DFT results

With DFT-r2SCAN, we obtain for hexagonal Hf3RhAu2Al3 in P-62m a unit cell dimension a of 6.684 Å, a c-axis length of 4.092 Å, a calculated density of 11.68 g/cm3, an avg. NN distance rNN of 2.648 Å and a min. internuclear distance of 2.597 Å.
With DFT-r2SCAN, we obtain for orthorhombic CsNa2Bi in Pmmn a unit cell dimension a of 5.502 Å, a lattice parameter b of 7.726 Å and a c-axis length of 7.751 Å.
With HSE06+D3, we obtain for monoclinic HfSn3S4Se4 in Cm a unit cell dimension a of 12.53 Å, a lattice parameter b of 7.454 Å, a c-axis length of 6.458 Å, a calculated density of 5.389 g/cm3, an avg. NN distance rNN of 2.570 Å and a conventional unit cell angle β of 90.04 degrees.
With DFT-r2SCAN, we obtain for the point defect Cl_Se (site 3 of 3) in triclinic Sc5TeSe5 in P-1 (1 out of 15) a unit cell dimension a of 5.547 Å, a lattice parameter b of 6.747 Å, a c-axis length of 7.816 Å, an average distance from the dopant site to its 5 nearest neighbors of 2.947 Å and a per-atom volume change ΔV/V0 of 0.307 %.
With DFT-r2SCAN, we obtain for monoclinic ordered Cd0.75Zn0.25Se in Pm a unit cell dimension a of 6.960 Å, a lattice parameter b of 4.237 Å and a c-axis length of 7.385 Å.
Calculations on Cd substituting for Cu in BeCu2SiTe4 in I-42m (25% Cd) with DFT-r2SCAN yield a unit cell dimension a of 5.950 Å, a c-axis length of 12.00 Å, an average distance from the dopant site to its 4 nearest neighbors of 2.776 Å and a per-atom volume change ΔV/V0 of 5.763 %.
With r2SCAN+D3(BJ), we obtain for Sn substituting for Bi in SrBi2O4 in R-3m (1 in 8) a unit cell dimension a of 3.920 Å, a c-axis length of 29.49 Å, a mean distance between the dopant and the closest atom of 1.930 Å and a per-atom volume change ΔV/V0 of -2.443 %.
With DFT-r2SCAN, we obtain for the point defect Cd_Mg in tetragonal Mg2MoPd9 in P4/mmm (1 out of 8) a unit cell dimension a of 3.908 Å, a c-axis length of 11.90 Å, an average distance from the dopant site to its 12 nearest neighbors of 2.822 Å and a per-atom volume change ΔV/V0 of 0.409 %.
Calculations on monoclinic La2AgSi2 in C2/m with DFT-r2SCAN yield a unit cell dimension a of 11.23 Å, a lattice parameter b of 4.478 Å, a c-axis length of 11.15 Å, a calculated density of 5.992 g/cm3, an avg. NN distance rNN of 2.759 Å and a conventional unit cell angle β of 119.1 degrees.
With DFT-r2SCAN, we obtain for the point defect S_O (3-fold site) in monoclinic Sr2InTaO6 in C2/m (1 out of 24) a unit cell dimension a of 10.11 Å, a lattice parameter b of 5.753 Å, a c-axis length of 5.805 Å, an average distance from the dopant site to its 2 nearest neighbors of 2.402 Å and a per-atom volume change ΔV/V0 of 3.091 %.
With DFT-HSE06, we obtain for trigonal CdZn7S7Se in P3m1 a unit cell dimension a of 3.884 Å and a c-axis length of 25.66 Å.
Calculations on monoclinic In5PAs3Sb in C2 with DFT-r2SCAN yield a unit cell dimension a of 6.159 Å, a lattice parameter b of 30.76 Å and a c-axis length of 4.356 Å.
Calculations on the point defect Fe_Mn in Heusler MnCo2Ge (1 out of 8) with DFT-r2SCAN yield a unit cell dimension a of 5.686 Å, an average distance from the dopant site to its 8 nearest neighbors of 2.435 Å and a per-atom volume change ΔV/V0 of 0.055 %.
Calculations on monoclinic InGa3As3P in Cm with DFT-r2SCAN yield a unit cell dimension a of 7.013 Å, a lattice parameter b of 4.050 Å, a c-axis length of 13.44 Å, a calculated density of 5.121 g/cm3, an avg. NN distance rNN of 2.439 Å and a mean P–neighbor distance (4 nearest neighbors) of 2.473 Å.
Calculations on monoclinic FeAs4 in C2/m with DFT-r2SCAN yield a unit cell dimension a of 10.29 Å, a lattice parameter b of 3.754 Å, a c-axis length of 4.954 Å, a calculated density of 6.522 g/cm3, an avg. NN distance rNN of 2.346 Å and a conventional unit cell angle β of 108.9 degrees.
Calculations on O substituting for S in Ag2In2SSe3 in C2 (1 in 4) with DFT-r2SCAN yield a unit cell dimension a of 12.91 Å, a lattice parameter b of 6.127 Å, a c-axis length of 5.973 Å, an average distance from the dopant site to its 4 nearest neighbors of 2.234 Å and a per-atom volume change ΔV/V0 of -2.964 %.
With DFT-r2SCAN, we obtain for orthorhombic BaZn2Al5 in Immm a unit cell dimension a of 4.268 Å, a lattice parameter b of 7.343 Å, a c-axis length of 10.19 Å, a calculated density of 4.191 g/cm3, an avg. NN distance rNN of 2.660 Å and a min. internuclear distance of 2.521 Å.
Calculations on the point defect Bi_Se (site 5 of 6) in triclinic ordered WSe1.5Te0.5 in P1 (1 out of 12) with r2SCAN+D3(BJ) yield a unit cell dimension a of 3.349 Å, a lattice parameter b of 5.827 Å, a c-axis length of 14.10 Å, an average distance from the dopant site to its 3 nearest neighbors of 2.846 Å and a per-atom volume change ΔV/V0 of 2.468 %.
Calculations on the point defect Si_Ga in hexagonal Y2IrGa3 in P63/mmc (1 out of 18) with DFT-r2SCAN yield a unit cell dimension a of 5.474 Å, a c-axis length of 8.568 Å, an average distance from the dopant site to its 12 nearest neighbors of 2.921 Å and a per-atom volume change ΔV/V0 of -0.323 %.
Calculations on Ca4BiTe2I in I4/mmm with DFT-HSE06 yield a unit cell dimension a of 6.417 Å, a c-axis length of 13.06 Å, a calculated density of 4.640 g/cm3, an avg. NN distance rNN of 3.160 Å and a min. internuclear distance of 3.076 Å.
Calculations on SrZnGa2Sn in Imm2 with DFT-r2SCAN yield a unit cell dimension a of 4.481 Å, a lattice parameter b of 4.581 Å, a c-axis length of 11.06 Å, a calculated density of 6.013 g/cm3, an avg. NN distance rNN of 2.751 Å and a min. internuclear distance of 2.465 Å.
Calculations on the point defect Mo_V in orthorhombic TaV2Ge6 in C222 (1 out of 8) with DFT-r2SCAN yield a unit cell dimension a of 4.878 Å, a lattice parameter b of 8.386 Å, a c-axis length of 6.629 Å, an average distance from the dopant site to its 10 nearest neighbors of 2.743 Å and a per-atom volume change ΔV/V0 of 0.360 %.
With DFT-r2SCAN, we obtain for TaNi3Al2 in P4/mmm a unit cell dimension a of 2.831 Å, a c-axis length of 9.333 Å, a calculated density of 9.123 g/cm3, an avg. NN distance rNN of 2.490 Å and a mean Ni–neighbor distance (8 nearest neighbors) of 2.540 Å.
Calculations on rhombohedral CaCu2Si in R-3m with DFT-r2SCAN yield a unit cell dimension a of 4.088 Å, a c-axis length of 14.84 Å, a calculated density of 4.530 g/cm3, an avg. NN distance rNN of 2.511 Å and a min. internuclear distance of 2.393 Å.
With DFT-HSE06, we obtain for ThP2S6 in P42/m a unit cell dimension a of 7.069 Å and a c-axis length of 9.876 Å.
Calculations on hexagonal CaRh3Sn2 in P6mm with DFT-r2SCAN yield a unit cell dimension a of 5.782 Å and a c-axis length of 4.125 Å.
Calculations on orthorhombic Al2TiO5 (aluminium titanate) in Cmc21 with DFT-r2SCAN yield a unit cell dimension a of 3.625 Å, a lattice parameter b of 9.445 Å and a c-axis length of 9.525 Å.
With DFT-r2SCAN, we obtain for tetragonal Ta2AuAl in P4/mmm a unit cell dimension a of 2.864 Å and a c-axis length of 8.202 Å.
Calculations on the point defect F_O (3-fold site) in rhombohedral Ni5O8 in R-3m (1 out of 16) with DFT-PBEsol (remark: doubtful) yield a unit cell dimension a of 5.666 Å, a c-axis length of 14.00 Å, an average distance from the dopant site to its 3 nearest neighbors of 2.014 Å and a per-atom volume change ΔV/V0 of 0.397 %.
Calculations on N substituting for B in Pd2B in Pnnm (1 in 8) with DFT-r2SCAN yield a unit cell dimension a of 4.625 Å, a lattice parameter b of 5.223 Å, a c-axis length of 3.155 Å, an average distance from the dopant site to its 6 nearest neighbors of 2.118 Å and a per-atom volume change ΔV/V0 of 0.079 %.
Experiment gives MgMoN2 (P63/mmc) a = 2.924 Å (powder XRD). Calculations on MgMoN2 in P63/mmc with DFT-HSE06 yield a unit cell dimension a of 2.891 Å and a c-axis length of 10.49 Å.
Calculations on InAsO4 in Cmcm with DFT-r2SCAN yield a unit cell dimension a of 5.587 Å, a lattice parameter b of 8.201 Å and a c-axis length of 6.863 Å.